In1 Te1 (space group Fm-3m), ε_[111] = -2.4%, uniaxial by r²SCAN-L → average volume per atom 30.4 Å³/atom; vs lab value: unstrained In1 Te1 (Fm-3m): volume = 29.22 Å³/atom (diffraction)
CaAgPb2 (space group P4/nmm) by DFT (PBEsol) → average volume per atom 25.7 Å³/atom